Formula; Space group; Case; Theory; Remark; Mean atomic volume [A^3/atom]; measured
ZnMg2As2; #156; ε_biax = -0.75% in the (0001) plane; DFT-PBEsol; -; 20; -
Nb6VZr5; #44; -; DFT-PBEsol; -; 19; -
Hf4NbMo; Cmmm; -; SevenNet-0 (machine-learned potential); doubtful: it relaxed to a cell whose proportions differ from the given one's by over 8%; 20; -
scandium(III) sulfide; #148; at p = 1 GPa; SCAN+rVV10; -; 21; -
rock-salt SrO; Fm-3m; +2.25% uniaxial strain along [001]; DFT-PBEsol; -; 17; unstrained SrO (Fm-3m): volume = 14.99 Å³/atom (diffraction)
ZnAg2Br4; #82; -; DFT (r2SCAN); -; 29; -
half-Heusler IrNbGe; -; -; DFT (LDA); -; 17; IrNbGe (Pnma): volume = 15.52 Å³/atom (diffraction)
In2Sc3ErN6; #156; -; DFT-PBEsol; -; 12; -